First-principles data

Pb4HgS3Se2 (space group R3m) was studied in LAK (remark: doubtful: it includes the strain energy of another functional's geometry), where its formation energy equals -0.55 eV per atom.
Within DFT-PBEsol, Li₆PO₅I (space group F4̄3m) is found to have a volume of 11.4 Å³ per atom.
CaZnLaAg (space group P4mm) was studied in DFT-HSE06, where its density of states within about 0.2 eV of the Fermi level equals 0.559 states/eV per atom.
CsKCd₂As₂ (space group P4mm) was studied in PET-OMAD-S (machine-learned potential), where its elastic constant C44 equals 11.73 GPa, its Poisson's ratio (Hill average) equals 0.230, its longitudinal speed of sound in a polycrystal equals 2.778 km/s, its transverse speed of sound in a polycrystal equals 1.646 km/s and its elastic Debye temperature equals 176.3 K.
Within RS-DDH, CsAuCdSe2 (space group Cmme) (+0.75% biaxial strain in the (001) plane) is found to have a computed smallest direct gap of 3.556 eV.
Cs₂MgBr₄ (space group I4/mmm) was studied in DFT-PBEsol, where its electron effective mass equals 0.36 electron masses.
Within DFT-r2SCAN, Al₄P₃As (space group R3m) (-1% biaxial strain in the (0001) plane) is found to have a lowest optical phonon at the zone centre (negative if imaginary) of 74.01 cm⁻¹, a mean lattice thermal conductivity at 300 K of 58.94 W/(m K), a lattice thermal conductivity across the c axis at 300 K of 70.38 W/(m K) and a mean lattice thermal conductivity at 300 K with a single isotope of each element of 58.94 W/(m K).
Within PET-OMat-S (machine-learned potential), Ti₂NbW₃N₆ (space group R3) is found to have a volume of 10.2 Å³ per atom.
Within MACE-MPA-0 (machine-learned potential), PdNiAgIn₂ (space group P3m1) (at 12 GPa) is found to have a volume of 17.0 Å³ per atom.
Cu3Au-type MnNi₃ (-2% uniaxial strain along [001]) was studied in DFT-HSE06, where its volume equals 11.5 Å³ per atom. As measured, unstrained MnNi3 (Pm-3m) has a volume of 11.60 Å³/atom (diffraction).
NaAuO₂ (space group Cmcm) was studied in DFT-PBEsol, where its volume equals 14.9 Å³ per atom.
CdMg₄O₅ (space group I4̄m2) was studied in DFT-r2SCAN, where its electron effective mass equals 0.41 electron masses.